Cs2(SH)(SeH) (P42/m), (102) surface
functional: r2SCAN+rVV10
surface energy: 0.31 J/m2

CuAsTe (Pnma, orthorhombic)
functional: r2SCAN+rVV10
bulk modulus: 63 GPa

CrZr6Br12 (R-3)
functional: DFT-r2SCAN
shear modulus: 13 GPa
Young's modulus: 32 GPa

La7YGa8O24 (R32), (10-14) surface
functional: DFT-r2SCAN
surface energy: 1.30 J/m2

hafnium zirconium nitride HfZrN (P3m1, trigonal)
functional: DFT-r2SCAN
bulk modulus: 166 GPa

B4As3P (I-42m, tetragonal)
functional: DFT-HSE06
calculated least direct gap: 2.03 eV
calculated band gap with spin-orbit coupling: 1.77 eV

radium copper titanium sulfide RaCu2TiS4 (Ama2, orthorhombic)
functional: r2SCAN+rVV10
shear modulus: 22 GPa
Young's modulus: 57 GPa

SiAs (P63/mmc, hexagonal)
functional: DFT-r2SCAN
magnetic moment: 0.00 μB/atom

RbKCaSnO4(100) (I-4, tetragonal)
functional: DFT-r2SCAN
adsorption energy of whole H2 in r2SCAN: -0.19 eV

In2Ga13RhO24 (P1)
functional: r2SCANh
calculated band gap with spin-orbit coupling: 2.70 eV
density: 6.19 g/cm³
energy above competing phases: 8 meV/atom

MgSc2Si2O8 (P21/c, monoclinic)
functional: DFT-r2SCAN
density: 3.25 g/cm³
energy above competing phases: 29 meV/atom
cohesive energy: 6.57 eV/atom

bismuth fluoride BiF3 (Pnma, orthorhombic)
functional: DFT-r2SCAN
density: 7.94 g/cm³
energy above competing phases: -319 meV/atom
cohesive energy: 3.82 eV/atom
observed: BiF3 (phase not stated): density 8.3 g/cm³, cohesive energy 3.47 eV per atom (heats of formation)

barium samarium gallium sulfide Ba2SmGaS5 (Ima2, orthorhombic)
functional: DFT-HSE06
remark: 4f levels left out
calculated least direct gap: 2.83 eV
calculated band gap with spin-orbit coupling: 2.82 eV

intermetallic Ti2FePd(331) (Fm-3m, cubic)
functional: DFT-r2SCAN
work function: 3.94 eV

thallium copper oxide TlCu5O3 (P-3m1, trigonal)
functional: r2SCAN+U+rVV10
energy above competing phases: 26 meV/atom

CsMgH3 (Pmmn)
functional: r2SCAN+rVV10
formation energy: -0.36 eV/atom

double perovskite Y2NiMnO6
functional: r2SCAN+U
calculated band gap: 2.10 eV
observed: optical gap 1.68 eV (assuming direct allowed transitions, at an unstated temperature, from a Tauc plot of absorption, on a polycrystal with some impurity phases)

zirconium tin oxide ZrSnO3 (P21/c, monoclinic)
functional: G0W0 with the Bethe-Salpeter equation (from r2SCAN)
calculated optical gap by G0W0 and the Bethe-Salpeter equation: 3.36 eV
energy of the lowest direct exciton by G0W0 and the Bethe-Salpeter equation: 3.38 eV
calculated binding energy of the exciton that the optical gap counts: 0.35 eV

ordered LiSr2Mg0.5Zn1.5GaN4 (P1, triclinic)
functional: DFT-r2SCAN
density: 5.20 g/cm³
energy above competing phases: 29 meV/atom
cohesive energy: 3.67 eV/atom

rutile NbO2 (P42/mnm), (100) surface
functional: DFT-r2SCAN
surface energy: 1.18 J/m2

Cs2SrSiO4 (P21/m)
functional: DFT-HSE06
calculated least direct gap: 5.26 eV

barium strontium magnesium oxide Ba6Sr20MgO26 (I4mm, tetragonal)
functional: DFT-r2SCAN
volume: 18.4 Å³/atom

ordered Mg0.25Zn0.75O(010) (Pmn21, orthorhombic)
functional: DFT-r2SCAN
adsorption energy of H2O by r2SCAN: -1.20 eV

AlO(OH) (Pnma, orthorhombic)
functional: DFT-HSE06
calculated least direct gap: 7.36 eV

Hf5Ge3Si(11-22) (P63/mcm, hexagonal)
functional: DFT-r2SCAN
work function: 4.13 eV

Li3Y4AgSe2S6 (R-3m, rhombohedral)
functional: DFT-HSE06
calculated least direct gap: 2.84 eV
calculated band gap with spin-orbit coupling: 2.54 eV

Ni9SiTe2 (I4/mmm, tetragonal)
functional: DFT-r2SCAN
remark: the magnetic order is undecided
largest atomic moment: 0.28 μB
magnetisation: 0.05 T
size of the spin polarisation at Fermi level: 10 %
lead of parallel spins over the best other order: 3 meV per magnetic atom

Ba3Pb6Te2Se7(10-12) (P-31m, trigonal)
functional: r2SCAN+rVV10
surface energy: 0.47 J/m2

Gd2LuMg2Si3O11N (I-4, tetragonal)
functional: an estimate of Ce³⁺'s light (PBEsol ΔSCF and a learned potential's force constants, scaled to measurement)
estimated energy of Ce³⁺'s 5d-4f emission: 1.69 eV

hafnium niobium selenide HfNb3Se2 (C2/m, monoclinic)
functional: r2SCAN+rVV10
density: 8.87 g/cm³
energy above competing phases: 38 meV/atom
cohesive energy: 6.14 eV/atom
states at Fermi level: 0.51 per eV per atom

neodymium magnesium nickel oxide Nd2MgNiO6 (P21/c, monoclinic)
functional: r2SCAN+U
remark: 4f levels left out
calculated least direct gap: 1.85 eV

NdSiC6 (P6/mmm, hexagonal)
functional: r2SCAN+rVV10
volume: 11.8 Å³/atom